Simulation summary

Q: What does MVS give for the Ga_B defect in LaMn₂BSi₂ (P4/mmm, tetragonal) (1/4 substitution) (remark: doubtful: the result may owe much to the strain of another method's geometry)?
A: The density of states within about 0.4 eV of the Fermi level is 0.367 states/eV per atom, the spin polarisation near the Fermi level is -21.85 %, the net spin moment of the cell is 22.28 μB and the largest spin moment on one atom is 3.285 μB.

Q: What does r²SCAN+rVV10 give for Ni6ZnGa8 (R-3)?
A: The density of states within about 0.4 eV of the Fermi level is 0.295 states/eV per atom.

Q: What does BEEF-vdW give for the Cd_Pd defect in Ti₂PtPd (Cmmm, orthorhombic) (1/8 substitution)?
A: The density of states within about 0.4 eV of the Fermi level is 1.131 states/eV per atom.

Task: estimate the r2SCAN result for Pt substituting for Ni (site 4 of 4) in Ni9GeSb2 (P4/mmm) (11.1% Pt).
Answer: density of states within about 0.4 eV of the Fermi level 0.677 states/eV per atom

Task: estimate the HSE06 result for Mg₃Y₂Lu₂Co₂ (P2/m, monoclinic).
Answer: density of states within about 0.4 eV of the Fermi level 0.542 states/eV per atom and energy of mixing from Mg3Y4Co2 and Mg3Lu4Co2 in the P2/m structure 4.515 meV/atom

Q: What does LDA give for Cu₂In₃ (P-3m1, trigonal)?
A: The density of states within about 0.4 eV of the Fermi level is 0.341 states/eV per atom.

Q: What does LDA give for Zr4Co7Ge6 (Im-3m)?
A: The density of states within about 0.4 eV of the Fermi level is 0.566 states/eV per atom.

Task: estimate the LDA result for the Cd_Mg defect in Mg₂Cu₃Ge (P6₃/mmc, hexagonal) (1/12 substitution).
Answer: density of states within about 0.4 eV of the Fermi level 0.206 states/eV per atom

Q: What does r2SCAN give for the Ni_Pt defect in Ru₆Pt (P-3m1, trigonal) (25% Ni substitution)?
A: The density of states within about 0.4 eV of the Fermi level is 0.889 states/eV per atom.

Task: estimate the HISS result for K₂Sc₂Bi₂Se (I4/mmm, tetragonal).
Answer: density of states within about 0.4 eV of the Fermi level 0.149 states/eV per atom

Task: estimate the r2SCAN result for TaCo₃Al₂ (P4/mmm, tetragonal).
Answer: density of states within about 0.4 eV of the Fermi level 0.499 states/eV per atom

Task: estimate the MS-PBEl result for the neutral V_Pd defect in ordered Ba₀.₅Sr₀.₅PdZn (P-3m1, trigonal) (supercell of 24 atoms).
Answer: density of states within about 0.4 eV of the Fermi level 0.445 states/eV per atom

Q: What does OFR2 give for the neutral V_In defect (site 1 of 2) in Pd₃InAs (P1, triclinic) (supercell of 30 atoms)?
A: The density of states within about 0.4 eV of the Fermi level is 0.424 states/eV per atom.

Q: What does TM give for BaTa₃NbO₆ (Pmmm, orthorhombic)?
A: The density of states within about 0.4 eV of the Fermi level is 0.219 states/eV per atom.

Q: What does PBEsol give for a neutral P vacancy (next to 3 Fe and 6 Mn) in hexagonal MnFeP (P-62m) (27-atom cell)?
A: The density of states within about 0.4 eV of the Fermi level is 0.828 states/eV per atom, the spin polarisation near the Fermi level is -5.38 %, the net spin moment of the cell is 36.99 μB and the largest spin moment on one atom is 2.857 μB.

Q: What does r2SCAN give for Y5CuTe4 (I4/m)?
A: The density of states within about 0.4 eV of the Fermi level is 0.517 states/eV per atom.

Task: estimate the r2SCAN result for a neutral Ru vacancy (next to 6 Ru, 1 Sc and 7 Sn) in ScRu3Sn2 (P-3m1) (36-atom cell) (remark: doubtful).
Answer: density of states within about 0.4 eV of the Fermi level 0.360 states/eV per atom

Q: What does r2SCAN give for CeRuSiH (P4/nmm, tetragonal)?
A: The density of states within about 0.4 eV of the Fermi level is 0.864 states/eV per atom, the spin polarisation near the Fermi level is 54.07 % and the largest spin moment on one atom is 0.713 μB.
Experimentally, it has an ordered moment of 1.68 μB (for Ce, 1.5 K, neutron powder diffraction).

Q: What does WC give for the Hf_Sc defect (next to 4 Au and 4 Cu) in Sc₃Au₂Cu (P-3m1, trigonal) (5.56% Hf substitution)?
A: The density of states within about 0.4 eV of the Fermi level is 0.876 states/eV per atom.

Task: estimate the rev-vdW-DF2 result for the Mo_Zr defect in Mg₃ZrCu₄ (R-3m, rhombohedral) (1/4 substitution).
Answer: density of states within about 0.4 eV of the Fermi level 0.439 states/eV per atom

Task: estimate the PBEsol result for the Zn_Ga defect (site 3 of 3) in Y₂PdCu₃Ga₄ (C222, orthorhombic) (1/12 substitution).
Answer: density of states within about 0.4 eV of the Fermi level 0.502 states/eV per atom

Task: estimate the PBEsol result for the Ti_Ta defect (site 3 of 3) in Ta₅Mo₃ (C2/m, monoclinic) (1/15 substitution).
Answer: density of states within about 0.4 eV of the Fermi level 0.845 states/eV per atom

Task: estimate the HISS result for Sc₃Co₂Zn₃ (P-62m, hexagonal).
Answer: density of states within about 0.4 eV of the Fermi level 0.506 states/eV per atom

Q: What does r²SCAN+SOC give for Mg₃IrZn₈ (P3m1, trigonal)?
A: The density of states within about 0.4 eV of the Fermi level is 0.258 states/eV per atom.